r2SCAN+rVV10 predicts that ordered ZnSb0.5As0.5 [Pca2_1] has a K_0 of 66 GPa.

DFT-r2SCAN gives MnOs2Al3Ge2 [P4/mmm] a shear elastic modulus of 108 GPa and a Young's modulus of elasticity of 262 GPa.

r2SCAN+U predicts that Cu2 O11 Pa4 [C222_1] has a net magnetic moment μ of 0.00 Bohr magnetons per atom.

Boltzmann equation in r2SCAN+rVV10 gives Cu2 Si1 Te3 [Cc] a κ_L,max/κ_L,min at 300 K (r2SCAN, BTE) of 1.07, a r2SCAN BTE phonon thermal conductivity κ_ph in the direction of poorest heat conduction at 300 K of 6.78 W m-1 K-1, a ⟨Γ/ω⟩ (phonon BTE, r2SCAN, 300 K) of 1.22 % and a mean phonon thermal conductivity κ_ph at 300 K calculated using r2SCAN with van der Waals corrections of 7 W m-1 K-1.

DFT-r2SCAN predicts that Ca1 N1 Ni1 [P4_2/mmc] has a cell volume per atom of 14.6 Å³/atom. In experiments on it, the volume is 14.98 Å³/atom (diffraction).

Meep, on r2SCAN gives B8 Hf1 Ta3 [P6/mmm] a photomask dense-line image contrast of 96.5 % and a mask ΔBF between two pitches of 5.3 nm.

r2SCAN+rVV10 predicts that As5 Bi2 Rb3 [P4_1] (remark: with spin-orbit coupling) has a decomposition energy (negative if stable) of 69 meV/atom.

DFT-HSE06 gives rock-salt LaN [Fm-3m] a theoretical minimum direct energy gap of 0.79 eV.

r2SCANh gives Mo4SiO8 [F-43m] a net magnetic moment μ of 0.00 Bohr magnetons per atom.

DFT-r2SCAN gives Zr4AlC4O [I4/m] a ΔH_f of -1.16 eV per atom.

vdW-DF-cx predicts that RhTe2 [Pnnm] has a mass density of 8.37 g/cc, a decomposition energy (negative if stable) of 40 meV/atom and an electronic density of states at the Fermi level N(E_F) of 0.76 per eV per atom. In the lab, RhTe2 (pyrite, Pa-3) shows a density of 8.84 g/cm³ (polycrystal).

DFT-r2SCAN gives ordered Cs2Ga0.5Al0.5Bi2 [P2_1/m] (temperature: 300) a r2SCAN BTE lattice thermal conductivity along c at 300 K of 0.35 W m-1 K-1.